Computed values

Q: What does HSE12s give for a (010) slab of SrSiO3 (Pna21, No. 33) (5.6 Å film)?
A: The E_vac − E_VBM is 6.52 eV.

Q: What does DFT-r2SCAN give for substitutional Pb on the Li site in LiYW2O8 (P2/c, No. 13) (1 in 4)?
A: The total spin moment ms of the cell is 1 μB and the maximum local spin moment is 0.164 μB.

Task: estimate the DFT-PBEsol result for LiNbOsSn (F-43m, No. 216).
Answer: single-crystal elastic constant C44 105.0 GPa, Poisson's ratio (Voigt–Reuss–Hill average) 0.306, polycrystalline longitudinal sound velocity 5.141 km s⁻¹, transverse acoustic velocity vT in polycrystalline form 2.718 km s⁻¹ and θD from elastic constants 362.0 K

Task: estimate the DFT-PBEsol result for a (010) slab of AuGaSe2 (Pna21, No. 33) (8.5 Å film).
Answer: average nearest-neighbour interatomic distance 2.427 Å, distance between the top and bottom atomic planes of the slab 7.898 Å and min. internuclear distance 2.402 Å

Task: estimate the r2SCAN+rVV10 result for substitutional Co on the Pt site in Fe4Pt (I4/m, No. 87) (1 in 5) (remark: doubtful: it includes the strain energy of another functional's geometry).
Answer: ΔE_sub 0.26 eV

Task: estimate the DFT-r2SCAN result for PtAuGa2 (P-3m1).
Answer: ΔHf -0.46 eV per atom

Task: estimate the DFT-r2SCAN result for MnAgIn2Se3S (Cm, No. 8).
Answer: DOS within ~0.4 eV of EF 0.299 states/eV per atom, DOS spin polarization near EF -43.23 % and maximum local spin moment 4.174 μB

Q: What does SevenNet-l3i5 (machine-learned potential) give for substitutional Mn on the Ta site (site 3 of 3) in HfTa5C6 (C2/m, No. 12) (1 in 15)?
A: The ΔE_sub is 2.46 eV.

Task: estimate the PBEsol+D3(BJ)-ATM result for a (101) slab of U2N2Te (I4/mmm, No. 139) (11.0 Å film).
Answer: DOS within ~0.2 eV of EF 1.654 states/eV per atom, DOS spin polarization near EF 97.77 % and maximum local spin moment 1.496 μB

Q: What does BEEF-vdW give for a neutral vacant Pb site in Sr3PbTe4 (Pmmm, No. 47) (32-atom cell) (remark: doubtful)?
A: The total spin moment ms of the cell is 0.475 μB and the maximum local spin moment is 0.121 μB.

Q: What does DFT (LDA) give for the neutral La self-interstitial in La5CSe4 (I4, No. 79) (40-atom cell)?
A: The DOS within ~0.4 eV of EF is 0.437 states/eV per atom.

Task: estimate the DFT-PBEsol result for a neutral vacant C site (site 1 of 3) in ordered Hf0.2Zr0.8C (C2/m, No. 12) (30-atom cell).
Answer: DOS within ~0.4 eV of EF 0.180 states/eV per atom

Q: What does MACE-MPA-0 (machine-learned potential) give for a (100) slab of Ni5Sn (Cmmm, No. 65) (5.5 Å film)?
A: The surface energy σ is 1.99 J/m^2.

Q: What does DFT-PBEsol give for a neutral Si vacancy (site 1 of 7) in Ge9Si7 (Cm) (48-atom cell)?
A: The calculated energy gap between occupied and unoccupied states is 0.000 eV.

Task: estimate the SCAN+rVV10 result for CsRbH2Br2Cl2 (C2, No. 5) (remark: doubtful).
Answer: hole effective mass (harmonic mean over directions) 1.455 m_e

Q: What does DFT-r2SCAN give for a (0001) slab of D019 WIr3 (8.8 Å film)?
A: The surface energy σ is 2.79 J/m^2.

Q: What does DFT-PBEsol give for a (111) slab of Ba2IrO6 (Fm-3m, No. 225) (14.0 Å film)?
A: The surface energy σ is 0.30 J/m^2.

Q: What does DFT-r2SCAN give for substitutional Mg on the In site in In2GaAl3Sb6 (P2, No. 3) (1 in 4)?
A: The a-axis length is 6.258 Å, the b is 6.303 Å, the unit-cell parameter c is 9.958 Å, the average nearest-neighbor distance at the 4-coordinate dopant site is 2.772 Å and the relative variation of the volume per atom is -0.397 %.

Q: What does vdW-DF-cx give for a (100) slab of perovskite NaOsO3 (8.0 Å film)?
A: The DOS within ~0.4 eV of EF is 0.591 states/eV per atom.

Task: estimate the DFT-r2SCAN result for a sheet of In6TeS2Se3 (Cm, No. 8) (2 layers).
Answer: calculated minimum direct band gap 1.552 eV

Q: What does DFT-r2SCAN give for wurtzite GaP (P63mc, No. 186)?
A: The a-axis length is 3.840 Å, the unit-cell parameter c is 6.335 Å, the theoretical density is 4.134 g/cm³, the average nearest-neighbour interatomic distance is 2.357 Å and the min. internuclear distance is 2.357 Å.
Experiment gives GaP (P63mc) a = 3.839, c = 6.34 Å (nanostructure, powder X-ray diffraction). Experiment gives GaP (cubic -43m, F-43m) a density of 4130 kg/m³.

Q: What does PET-OMat-S (machine-learned potential) give for the neutral Sn self-interstitial in Pb2CdSn3S6 (P-1, No. 2) (36-atom cell, from the pure elements)?
A: The defect formation energy is 2.24 eV.

Task: estimate the DFT (LDA) result for the (100) surface of marcasite-type NiSe2 (Pnnm) (7.3 Å film).
Answer: work function Φ 4.95 eV

Q: What does rVV10 give for a sheet of CoCl3 (P-31m, No. 162) (4 layers)?
A: The E_vac − E_VBM is 6.69 eV.